WSiO5 (No. 85) by r2SCAN -> theoretical lowest direct bandgap 3.69 eV
CsLaZnTe3 (No. 63) by r²SCAN+rVV10 -> theoretical lowest direct bandgap 1.93 eV [measured: band gap 2.12 eV (orthorhombic, approximate)]
SrCaMg(BO3)2 (No. 8) by HSE06 -> theoretical lowest direct bandgap 6.33 eV, D_calc 3.73 g/cm^3, energy above the convex hull of competing phases 16 meV per atom
HfS3 (P21/m) by HSE06 -> theoretical lowest direct bandgap 2.03 eV [measured: HfS3 (monoclinic ZrSe3-type, P21/m): smallest direct gap 2.3 eV (nanostructure, UV-vis-NIR absorption)]
CuGa2AsSe2 (No. 119) by HSE06 -> theoretical lowest direct bandgap 0.88 eV, theoretical fundamental gap including spin–orbit effects 0.80 eV
SrAlSiN3 (P21) by HSE06 -> theoretical lowest direct bandgap 4.75 eV
CuMgO2 (No. 67) by r2SCAN -> theoretical lowest direct bandgap 0.65 eV
Sr2H2Te (No. 139) by HSE06 -> theoretical lowest direct bandgap 2.64 eV, D_calc 4.49 g/cm^3, energy above the convex hull of competing phases 6 meV per atom
CaSbF5 (No. 63) by r²SCAN+rVV10 -> theoretical lowest direct bandgap 5.50 eV
Na2GeTeO6 (P-31c) by HSE06 -> theoretical lowest direct bandgap 4.94 eV, theoretical fundamental gap including spin–orbit effects 4.87 eV
Rb2Bi(IO3)5 (No. 39) by r²SCANh -> theoretical lowest direct bandgap 4.27 eV, theoretical fundamental gap including spin–orbit effects 3.91 eV, D_calc 5.20 g/cm^3, energy above the convex hull of competing phases -3 meV per atom
Zn2GeS4 (No. 121) by HSE06+D3 -> theoretical lowest direct bandgap 3.77 eV, theoretical fundamental gap including spin–orbit effects 3.75 eV, D_calc 3.83 g/cm^3, energy above the convex hull of competing phases 4 meV per atom